First-principles data

When Mo2Ru3Ti (P-6m2, No. 187) is calculated with r²SCAN, the volume is 14.6 Å³/atom.
When CdI2O2Pb2 (C2/m, No. 12) is calculated with rVV10, the volume is 26.3 Å³/atom.
When D022 NbPd3 is calculated with SCAN, the volume is 15.1 Å³/atom. As measured, NbPd3 (I4/mmm) has a volume of 15.01 Å³/atom (diffraction).
When TlKIn2O2 (Cm) (at 8 GPa) is calculated with PET-MAD-S 1.6 (machine-learned potential), the volume is 18.6 Å³/atom.